First-principles data

| crystal | symmetry | case | theory | remark | result | expt. |
|---|---|---|---|---|---|---|
| WSn$_{2}$ | P6$_{2}$22, No. 180 | - | CHGNet 0.3.0 (machine-learned potential) | - | average volume per atom 20.4 Å³ per atom | - |
| rhombohedral BN | - | 2D sheet, 2 layers | rev-vdW-DF2 | doubtful | CBM depth below vacuum 1.52 eV | BN (cubic, F-43m): electron affinity = -0.3 eV |
| In$_{3}$GaAs$_{4}$ | Amm2, No. 38 | - | PBE+D3(BJ) | - | computed band gap 0.00 eV | In3GaAs4 (alloy, F-43m): band gap = 0.57 eV (13 K, photoluminescence) |
| In$_{4}$Al$_{4}$AsN$_{7}$ | P3m1, No. 156 | - | PET-OMat-S (machine-learned potential) | - | transverse sound velocity v$_{t}$ of the polycrystalline aggregate 3.236 km s⁻¹; Debye temperature Θ$_{D}$ from the average sound velocity 440.7 K | - |
| AlBN$_{2}$ | P-4m2, No. 115 | Pb incorporated on the Al sublattice (Pb$_{\mathrm{Al}}$), 1 in 8 | PBE | - | a 2.847 Å; c lattice constant 4.240 Å; mean distance between the dopant and its 4 nearest neighbours 2.163 Å; relative change in volume per atom 4.889 % | - |
| As$_{2}$Se$_{3}$ | C2/m, No. 12 | 2D sheet, 2 layers | PBE+D3(BJ) | - | CBM effective mass 0.13 m_0 | - |
| DyVO$_{4}$ | I4$_{1}$/amd, No. 141 | - | PBEsol | - | net magnetization 0.83 μB per atom | - |
| SnBiSbTe$_{4}$ | R3m, No. 160 | 2D sheet, 2 layers | LDA | - | cleaving energy 0.29 J/m^2 | - |
| CoTe | P6$_{3}$/mmc, No. 194 | Fe incorporated on the Co sublattice (Fe$_{\mathrm{Co}}$), 25% Fe | r2SCAN | doubtful: the average over energy may be far from the value at the Fermi level itself, and can even change the other way | D(E) averaged from about 0.4 eV below to about 0.4 eV above E$_{F}$ 0.790 states/eV per atom | - |
| TlCl | Fm-3m, No. 225 | - | PBE | - | computed band gap 2.56 eV | TlCl (Pm-3m): band gap = 3.22 eV (indirect) |
| CsAlS$_{2}$ | Fd-3m, No. 227 | - | MACE-MPA-0 (machine-learned potential) | - | G$_{VRH}$ 10.05 GPa; E$_{Hill}$ 27.73 GPa; C$_{11}$ 41.02 GPa; C$_{12}$ 37.06 GPa; C$_{44}$ 24.81 GPa; frequency of the highest optical mode at Γ in the computed cell 474.4 1/cm | - |
| Ti$_{2}$NbN$_{3}$ | I4/mmm, No. 139 | - | LDA | - | D(E) averaged from about 0.2 eV below to about 0.2 eV above E$_{F}$ 0.421 states/eV per atom | - |
| In$_{5}$P$_{2}$AsSb$_{2}$ | R3m, No. 160 | (11-20) surface, 8.7 Å film | HSEsol | - | computed band gap 1.41 eV | - |
| KF | - | (001) slab, about 14 Å thick, with Ag for the outermost K | r2SCAN | - | CBM depth below vacuum 4.21 eV | - |
| Co$_{4}$HfZrSi$_{4}$ | Cmmm, No. 65 | - | r2SCAN | doubtful: it includes the strain energy of another functional's geometry | E$_{f}$ -0.74 eV atom⁻¹ | - |
| CdCu$_{3}$S$_{4}$ | P3m1, No. 156 | neutral Cu-site vacancy (V$_{\mathrm{Cu}}$) (site 2 of 3), 32-atom cell, from the pure elements | PET-OMAD-S (machine-learned potential) | - | defect formation enthalpy ΔH$_{f}$ 1.83 eV | - |
| Zn$_{2}$SnGeO$_{6}$ | R3, No. 146 | neutral Ge-on-Sn antisite defect (Ge$_{\mathrm{Sn}}$), 40-atom cell | LDA | - | average outward breathing displacement of the defect's nearest neighbours -0.132 Å; maximum host-atom displacement 0.192 Å | - |
| Li$_{2}$GaPTe | P4/mmm, No. 123 | Se incorporated on the P sublattice (Se$_{\mathrm{P}}$), 1 in 5 | PBEsol | - | D(E) averaged from about 0.4 eV below to about 0.4 eV above E$_{F}$ 0.227 states/eV per atom | - |
| CrSiTe$_{3}$ | R-3, No. 148 | 2D sheet, 1 layer | rVV10 | - | mean NN distance 2.557 Å; vertical distance between the top and bottom atoms 3.493 Å; a 6.866 Å | - |
| Si$_{5}$Ge$_{3}$ | P-43m, No. 215 | - | GFN1-xTB (tight binding) | - | G$_{VRH}$ 41.25 GPa; E$_{Hill}$ 105.4 GPa; mixing enthalpy (reference states: Ge and Si, both in space group Fd-3m) -67.55 meV atom⁻¹; VRH Poisson's ratio 0.278; Vickers hardness H$_{V}$ from an empirical formula 6.229 GPa; polycrystalline longitudinal elastic wave velocity v$_{l}$ 6.416 km s⁻¹ | - |
| wurtzite ZnO | - | (10-10) surface, 8.5 Å film | PBE | - | CBM depth below vacuum 4.78 eV | electron affinity = 4.6 eV ((10-10) face) |
| In2TeS | Pmn21 | - | PBEsol | - | computed E$_{g}$^dir 1.061 eV | - |
| SrMn$_{2}$P$_{2}$ | P-3m1, No. 164 | - | PBEsol | - | a 3.772 Å; c lattice constant 7.053 Å; mass density 4.958 g/cm^3; mean NN distance 2.384 Å; shortest interatomic distance 2.227 Å | - |
| TiSn$_{2}$S$_{3}$Se$_{3}$ | R3, No. 146 | - | r2SCAN+rVV10 | doubtful: it includes the strain energy of another functional's geometry | E$_{f}$ -0.75 eV atom⁻¹ | - |